| crystal | space group | system | method | remark | result | observed |
|---|---|---|---|---|---|---|
| PdLi | Pm-3m | lattice parameters set to MgPd values | SevenNet-l3i5 (machine-learned potential) | - | elastic constant C11 31.98 GPa; elastic constant C12 39.58 GPa; elastic constant C44 31.79 GPa | - |
| φ-AgIn2 | I4/mcm | - | r²SCAN | doubtful: the k-mesh, or the interpolation on it, may be too coarse | lattice constant a 6.855 Å; lattice constant c 5.743 Å; shortest distance from Ag to its first shell of neighbours 2.872 Å; longest distance from Ag to its first shell of neighbours 2.963 Å | a = 6.883, c = 5.615 Å (CuAl2 type) |
| V2CaP4O14 | P-1 | - | PBE+U | - | volume 12.6 Å³ per atom | - |
| Ta2TiZrSi2 | Amm2 | at a pressure of 6 GPa | PET-MAD-S 1.6 (machine-learned potential) | - | volume 16.1 Å³ per atom | - |
| NaAg4Sb2 | R-3m | +3% uniaxial strain along [1-100] | PBEsol | - | calculated band gap 0.00 eV | - |
| Al3PAs2 | Cmc21 | +1.5% uniaxial strain parallel to [010] | PBEsol | - | longest distance from P to its first shell of neighbours 2.385 Å; mean transverse strain -0.380 % | - |
| CuFeV4O12 | P-1 | -0.5% uniaxial strain along [100] | LDA | - | volume 11.9 Å³ per atom | - |
| Cd4SSe2Te | P3m1 | +2% biaxial strain in the (0001) plane | PBEsol | - | lowest optical phonon at the zone centre (negative if imaginary) 26.87 cm⁻¹ | - |
| PbBaSi2O6 | Amm2 | - | SevenNet-0 (machine-learned potential) | doubtful: it relaxed to a cell whose proportions differ from the given one's by over 8% | volume 15.2 Å³ per atom | PbBaSi2O6 (Cmcm): volume 15.51 Å³/atom (296 K, diffraction) |
| WSnO5 | Cm | at a pressure of 2.5 GPa | PBE0@PBE | - | calculated smallest direct gap 4.830 eV | - |
| YCl | F-43m | - | LDA | - | density of states within about 0.2 eV of the Fermi level 1.363 states/eV per atom; mean Fermi velocity 2.565 10⁵ m/s; energy relative to the R-3m structure 475.3 meV/atom | - |
| Al3AsSb2 | I-4m2 | - | PBE+D3 | - | hole mass (harmonic mean over directions) 0.183 m_e; shear modulus (Hill average) 33.23 GPa; Young's modulus (Hill average) 83.51 GPa; elastic constant C11 107.6 GPa; elastic constant C12 22.23 GPa | - |
| zincblende InP | F-43m | - | PBEsol | - | density 4.767 g/cm³; mean distance to the nearest neighbour 2.545 Å; lattice constant a 5.878 Å; mean distance from the In site to its 4 nearest neighbours 2.545 Å | density 4.787 g/cm³ (300 K), a = 5.86 Å (cubic) |
| MnPb2B2O6 | P21/c | - | PBE+U | - | magnetic moment 0.00 μB per atom | - |
| MnGeO4 | Cmmm | - | PET-OMat-S (machine-learned potential) | - | bulk modulus 201 GPa | - |
| Au2MgSiS4 | - | isolated sheet | PBEsol | - | ionization energy 5.37 eV | - |
| V3Cu3AlO8 | C2/m | - | PBE+U | - | largest spin moment on one atom 2.020 μB | - |
| InYPb2Se5 | Cmc21 | - | MACE-MPA-0 (machine-learned potential) | - | lowest optical phonon at the zone centre (negative if imaginary) 21.06 cm⁻¹ | - |
| SnC2O6 | C2 | - | PBEsol | - | calculated band gap 2.70 eV | - |
| NbVSe4 | P-6m2 | - | PBE+D3(BJ) | - | formation energy -0.77 eV per atom | - |
| cubic perovskite NiKF3 | - | +0.75% equibiaxial strain in (001) | PBE | not the ground state | magnetic moment 0.40 μB per atom | - |
| SrAuMnAs2 | I-4m2 | - | r²SCAN | - | volume 22.1 Å³ per atom | - |
| rutile GeO2 | P42/mnm | +4.5% shear strain between [100] and [001] | HSE06@PBE | - | calculated band gap 2.95 eV | unstrained GeO2 (rutile, P42/mnm): band gap 4.6 eV (single crystal, spectroscopic ellipsometry) |
| Co8Ta3Ti | P3m1 | +1.5% uniaxial strain parallel to [0001] | MACE-MPA-0 (machine-learned potential) | - | volume 12.7 Å³ per atom | - |
| SrAl2HfO6 | P4/mmm | at 6 GPa | optB88-vdW | - | calculated smallest direct gap 2.753 eV | - |
| AlGa2PAs2 | I-4m2 | - | HSE06@PBE | - | calculated band gap 2.10 eV | - |
| fcc YH3 | - | -2.4% equibiaxial strain in (001) | r²SCAN | - | density of states within about 0.2 eV of the Fermi level 0.045 states/eV per atom; energy relative to the unstrained cell 0.192 meV/atom; mean in-plane stress, positive in tension -0.285 GPa | - |
| AlYScN3 | P3m1 | - | PET-OMAD-S (machine-learned potential) | - | elastic constant C44 22.21 GPa | - |
| GeSi5N8 | I-4 | -3% equibiaxial strain in (001) | PBE | - | lattice constant a 6.340 Å; lattice constant c 6.800 Å; density 3.950 g/cm³; mean distance to the nearest neighbour 1.741 Å; shortest distance from N to its first shell of neighbours 1.722 Å; longest distance from N to its first shell of neighbours 1.835 Å | - |
| Ga2PAs | P3m1 | - | GFN1-xTB (tight binding) | - | volume 23.2 Å³ per atom | - |
| BaO2 | Pnma | - | r²SCAN | - | volume 16.7 Å³ per atom | BaO2 (I4/mmm): volume 16.52 Å³/atom (diffraction) |
| ZrHfO4 | P-4m2 | at a pressure of 3 GPa | PBEsol | - | change in volume -1.491 % | - |